{"compound": "tetragonal silicon disulfide", "space_group": "I-42d", "method": "RPA@r2SCAN", "formation energy per atom [eV atom⁻¹]": -0.86, "experiment": "SiS2 (Ibam): formation enthalpy = -250 kJ/mol (298 K, thermochemical tables)"}